Calculated properties

MnAu2Ga (Fm-3m)
functional: MACE-MPA-0 (machine-learned potential)
remark: without LO-TO splitting
highest zone-center phonon: 152 cm-1

AlGaSnI6 (R3, #146)
functional: r2SCAN
remark: doubtful: it includes the strain energy of another functional's geometry
formation energy: -0.8 eV/atom

SrCaI4 (P2/m, #10), biaxially strained by +1% in the (100) plane
functional: HSE06+D3
longest distance from I to its first shell of neighbours: 3.292 Å
strain normal to the (100) plane: -0.900 %

SrCaCl2Br2 (P-1, #2)
functional: RS-DDH
calculated band gap: 7.6 eV

half-Heusler ScRhTe
functional: r²SCAN+D3(BJ)-ATM
volume: 20 Å³/atom

CdSiF6 (R-3, #148), biaxially strained by +1% in the (10-10) plane
functional: LDA
energy relative to the unstrained cell: 0.593 meV/atom
mean in-plane stress, positive in tension: 0.822 GPa

KY2NbO6 (C2/m, #12), using the KLa2NbO6 cell parameters
functional: PBEsol
remark: without LO-TO splitting
highest zone-center phonon: 749 cm-1

Mg3ZnSe4 (Amm2, #38), biaxially strained by -2% in the (010) plane
functional: CHGNet 0.3.0 (machine-learned potential)
energy relative to the unstrained cell: 2.522 meV/atom
mean in-plane stress, positive in tension: -0.717 GPa

Rb3WO3F3 (R3), +3% shear strain between [1-100] and [11-20]
functional: r2SCAN
lowest optical phonon at the zone centre (negative if imaginary): 47.82 cm⁻¹
mean electronic relative permittivity: 2.410
long-wavelength refractive index (mean over directions): 1.552

Rb2HfIBr5 (I4mm, #107), [110]–[001] shear strain: +2.25%
functional: r2SCAN
energy relative to the unstrained cell: 0.469 meV/atom
shear stress: 0.185 GPa

TiSiC2 (P63mc)
functional: PBEsol
hole mass (harmonic mean over directions): 0.736 m_e
shear modulus (Hill average): 76.32 GPa
Young's modulus (Hill average): 201.5 GPa
elastic constant C11: 343.1 GPa
elastic constant C12: 123.9 GPa

Ba2IrAgN (P4/mmm, #123)
functional: HSE06
calculated band gap: 0.0 eV

N (Cmcm, #63), +1.5% axial strain in the [010] direction
functional: TM
calculated band gap: 7.6 eV
expt.: N2 (Pa-3): optical gap = 8.5 eV (film, 6 K, VUV absorption)

CrCdGaF6 (P312)
functional: LDA
remark: doubtful: it relaxed to a cell whose proportions differ from the given one's by over 8%
formation energy: -2.3 eV/atom

CdZn3Te4 (R3m, #160), uniaxial ε_[11-20] = +4.5%, ε_⊥ = 0
functional: PBE0
calculated band gap: 2.3 eV

Ag3Ge (Pm-3m)
functional: r2SCAN
volume: 17 Å³/atom

wurtzite GaP (P6_3mc, #186), biaxially strained by +1.5% in the (10-10) plane
functional: PBEsol
lowest optical phonon at the zone centre (negative if imaginary): 76.91 cm⁻¹

Zr3Ir6Fe2Co (C2/m)
functional: PBEsol+DMFT
largest lasting moment of a d shell in the paramagnet: 1.827 μB
largest instantaneous moment of a d shell: 2.344 μB
mass enhancement of the quasiparticles: 2.859

ScHfRuFe (F-43m)
functional: MACE-MPA-0 (machine-learned potential)
shear modulus (Hill average): 82.01 GPa
Young's modulus (Hill average): 211.6 GPa
elastic constant C11: 318.8 GPa
elastic constant C12: 92.28 GPa
elastic constant C44: 65.93 GPa
Poisson's ratio (Hill average): 0.290

BaSrCu3O5 (Amm2, #38), biaxially strained by -3% in the (001) plane
functional: r2SCAN
remark: doubtful: two programs disagree under PBEsol
longest distance from O to its first shell of neighbours: 2.648 Å

ZnTe (F-43m), +1.2% uniaxial strain along [001]
functional: LDA
volume: 27 Å³/atom
expt.: unstrained ZnTe (F-43m): volume = 28.08 Å³/atom (diffraction)

K2GeMoN4 (I-4, #82)
functional: DD-r²SCANH
calculated band gap: 3.9 eV

MgY2O4 (Cmce, #64)
functional: HSE06
calculated smallest direct gap: 5.743 eV

B3 BeTe, uniaxial ε_[110] = -2.25%, ε_⊥ = 0
functional: PBEsol
energy relative to the unstrained cell: 4.777 meV/atom
uniaxial stress, positive in tension: -2.902 GPa